With r2SCAN+D4, we obtain for Bi2SbTe3 (P-3m1) a total magnetic moment per atom of 0.00 Bohr magnetons per atom.

Calculations on ordered GeTe0.25Se0.75 (Pmn21, no. 31) with r2SCAN+rVV10 yield an E_form of -0.12 eV/atom.

With DD-r2SCANH with spin-orbit coupling, we obtain for Cd3Te2Se (Cc, no. 9) a calculated band gap Eg of 1.55 eV.

Calculations on Ga8BiSb7 (F-43m, no. 216) with r2SCAN+rVV10 yield a density of 5.84 g/cm3, an energy above the lowest-energy combination of other phases of 4 meV atom⁻¹ and a cohesion energy of 3.08 eV/atom.

Calculations on Cu2GeSe2S (Imm2, no. 44) with r2SCAN+rVV10 yield an elongation of the Wulff polyhedron of 1.1, an ECS flatness of 1.087, a Wulff area ratio A_{hkl}/A_total for the dominant form of 47 %, a mean surface energy of the equilibrium morphology of 0.48 J m-2, a 5 nm particle formation energy of -0.224 eV/atom and a Wulff shape sphericity Ψ of 0.88.

Calculations on Th4GeSb3 (P2/c) with r2SCAN yield an E_form of -1.08 eV/atom.

Calculations on the (101) face of Fe4Al3Si (I4/mmm, no. 139) (slab: large) with learned potential, on a structure that it relaxed and DFT didn't yield an E_ads(H) from an ML potential on its own relaxed geometry without DFT relaxation of -0.44 eV, an E_ads(Cl) from an ML potential on its own relaxed geometry without DFT relaxation of -1.41 eV and an adsorption energy of H relative to that of Cl from a machine-learned potential, on a structure relaxed with that potential rather than DFT of 0.97 eV.

Calculations on SrAcBi6 (P4/mmm) with r2SCAN+rVV10 yield an E_form of -0.57 eV/atom.

With r2SCAN+rVV10, we obtain for the (01-14) surface of Ti3NiZn2 (P-3m1) a specific surface energy of 2.19 J m-2.

With r2SCAN+rVV10, we obtain for tetragonal Na3SbS4 (P-421c) a total magnetic moment per atom of 0.00 Bohr magnetons per atom.

With r2SCAN+rVV10, we obtain for the (100) face of In4Sb3Se (I-42m, no. 121) a specific surface energy of 0.40 J m-2.

Calculations on Cd4MnSeS4 (I-4, no. 82) with r2SCAN+rVV10 (remark: the magnetic order is undecided) yield a total magnetic moment per atom of 0.50 Bohr magnetons per atom.

With r2SCAN, we obtain for B33 TiNi (Cmcm, no. 63) a bulk modulus of 168 GPa. As measured, TiNi (B2, Pm-3m) has a bulk modulus of 140 GPa.

Calculations on the (10-13) surface of Y3In (P63/mmc) with r2SCAN yield an E_vac − EF of 3.27 eV.

With r2SCAN, we obtain for TlZn3GaO6 (R3m) a rigidity modulus of 46 GPa and an E-modulus of 127 GPa.

Calculations on the (010) face of HfNb2Re (Immm, no. 71) with r2SCAN yield a specific surface energy of 2.51 J m-2.

With PBEsol, we obtain for Ni3Cu2Al (P-3m1) a total magnetic moment per atom of 0.00 Bohr magnetons per atom.

Calculations on CClF3 (Cmc21, no. 36) with r2SCAN+rVV10 yield a rigidity modulus of 5 GPa and an E-modulus of 12 GPa.

With r2SCAN+rVV10, we obtain for AgHg2GaTe4 (I-4) an E_form of -0.23 eV/atom.

With r2SCAN, we obtain for ThCu5Al7 (Imm2, no. 44) a bulk modulus of 122 GPa.

With r2SCAN+rVV10, we obtain for the (011) surface of BaSnS3 (Pnma) an IP of 5.63 eV.

Calculations on CaF2-type PtAl2 with r2SCAN yield a mean atomic volume of 17.1 Å³ per atom. In the lab, PtAl2 (Fm-3m) shows a volume of 17.20 Å³/atom (diffraction).

With r2SCAN+rVV10, we obtain for ordered Hf0.5Ti0.5O2 (P2/c, no. 13) an E_form of -3.61 eV/atom. Measurements on HfTiO4 (orthorhombic alpha-PbO2 type, disordered, Pbcn) find a formation enthalpy of -2034 kJ/mol (powder, 298 K, oxide-melt solution calorimetry with tabulated oxide enthalpies).

Calculations on AgCu2PS4 (Pmn21, no. 31) with HSE06 yield a calculated Eg (direct) of 2.62 eV and a calculated electronic band gap Eg with SOC included of 2.44 eV.

Calculations on the (211) face of Fe7Co (Im-3m, no. 229) with r2SCAN yield a specific surface energy of 2.66 J m-2.

With r2SCAN+rVV10, we obtain for AlSb2Se2Br4 (P-1, no. 2) a total magnetic moment per atom of 0.00 Bohr magnetons per atom.

Calculations on Hf3SnO8 (P1, no. 1) with r2SCAN yield an energy gain on self-trapping of an excess electron of 0.64 eV, a self-trapped electron level depth of 1.91 eV and a self-trapping energy EST of an electron polaron on a metal or metalloid atom of 0.64 eV.

With r2SCAN, we obtain for BiMoO4 (P2/c, no. 13) a mean atomic volume of 13.0 Å³ per atom.

With r2SCAN, we obtain for the (10-10) face of LiAg3Au3 (P63/m, no. 176) a specific surface energy of 0.95 J m-2.

Calculations on a neutral C vacancy in V2OsC (P63/mmc) with r2SCAN yield a ΔM_tot per vacancy of 0.00 μ_B.

Calculations on NaBiTe2 (R-3m) with r2SCAN yield a minimum swap energy ΔE_swap over pairs of unlike atoms of 0.78 eV.

With r2SCAN, we obtain for Sc2Mo (P4/nmm, no. 129) (remark: the magnetic order is undecided) a total magnetic moment per atom of 0.21 Bohr magnetons per atom.